Calculated properties

When TiVSi4 (Amm2) (+3.6% biaxial strain in the (001) plane) is calculated with PBEsol, the volume is 14 Å³ per atom.
We ran MACE-MPA-0 (machine-learned potential) on TiSi3O8 (R-3m, no. 166) and found that its volume is 19 Å³ per atom.
We ran SevenNet-0 (machine-learned potential) on cubic sodium tantalum oxide (Pm-3m, no. 221) and found that its volume is 13 Å³ per atom. When NaTaO3 (Pm-3m) is measured, the volume is 12.15 Å³/atom (diffraction).
We ran PBE+D3(BJ)+SOC on Li5BiO (F-43m, no. 216) (at 2 gigapascals) and found that its volume is 16 Å³ per atom.
We ran LDA on Si (silicon) (Ia-3, no. 206) and found that its volume is 18 Å³ per atom. In the lab, it shows a volume of 18.26 Å³/atom (diffraction).
When TiMo2ReS8 (Pmm2, no. 25) ((010)-plane biaxial strain: -1%) is calculated with PBE+D3(BJ), the volume is 17 Å³ per atom.
We ran LDA on NbW2MoSi8 (P2/m) (-0.5% biaxial strain in the (010) plane) and found that its volume is 13 Å³ per atom.
When Ni2Mn5VO12 (C2/m, no. 12) is calculated with PBE+U, the volume is 10 Å³ per atom.
When SnPtSe4 (P-3m1, no. 164) is calculated with PBE+D3(BJ) (remark: doubtful: it relaxed to a cell whose proportions differ from the given one's by over 8%), the volume is 23 Å³ per atom.
When Ga6SbBi5 (Pmm2, no. 25) (+0.8% uniaxial strain parallel to [100]) is calculated with PBEsol, the volume is 31 Å³ per atom.
When cubic perovskite CaCoO3 (at 8 gigapascals) is calculated with MACE-MPA-0 (machine-learned potential), the volume is 10 Å³ per atom.
When Ba2ZrVS6 (P-3m1) (-0.75% biaxial strain in the (11-20) plane) is calculated with CHGNet 0.3.0 (machine-learned potential), the volume is 25 Å³ per atom.